We ran MACE-MPA-0 (machine-learned potential) on HgS (space group P6₃mc) (started as P63mc (form 1)) and found that its atomic volume is 27.1 Å³ per atom. Experiment gives HgS (F-43m) a volume of 25.05 Å³/atom (diffraction).

When Sn₃C₂Ge (space group Pm) is calculated with PET-OMat-S (machine-learned potential), the softest optical mode frequency at q = 0 (negative if unstable) is 43.48 cm^-1.

We ran DFT (PBEsol) on MoWC (space group I-4m2) (+0.8% uniaxial strain along [110]) and found that its density of electronic states g(E) within roughly 0.2 eV on either side of the Fermi level is 0.411 states/eV per atom, its elastic strain energy is 1.080 meV/atom and its uniaxial stress (tension positive) is 3.584 GPa.

When ZrHfCo₄Si₄ (space group P4/mmm) (+2.4% uniaxial strain along [110]) is calculated with DFT (PBEsol), the atomic volume is 13.2 Å³ per atom.

We ran SevenNet-0 (machine-learned potential) on Mn₃Cu₃AsSb₂ (space group P3m1) and found that its E_f is 0.09 eV/atom.

When ZnHgS₂ (space group P3m1) (+1.5% uniaxial strain along [11-20]) is calculated with SevenNet-l3i5 (machine-learned potential), the softest optical mode frequency at q = 0 (negative if unstable) is 43.17 cm^-1.

When Sc2GaAlO6 (space group P-6m2) is calculated with DFT (r2SCAN), the E_f is -3.27 eV/atom.

When SnCdSiGeO₇ (space group P1) is calculated with DFT (r2SCAN), the longest O bond length in the first coordination shell is 1.763 angstrom.

We ran DFT (PBEsol) on SiGe (space group P3m1) (-1% biaxial strain in the (10-10) plane) and found that its atomic volume is 21.1 Å³ per atom.

We ran DFT (PBEsol) on MgZnSnGeO6 (space group R3) (at 4 GPa) and found that its atomic volume is 10.4 Å³ per atom.

We ran GFN1-xTB (tight binding) on TiS3 (space group P21/m) (+0.75% biaxial strain in the (001) plane) (remark: doubtful) and found that its elastic strain energy is 0.858 meV/atom and its ⟨σ∥⟩ (tension positive) is 1.119 GPa.

We ran GW (G₀W₀@PBE) on BaNa₄S₂Br₂ (space group P4/mmm) (on the lattice of Na4BaS2I2) and found that its computed energy band gap is 3.70 eV.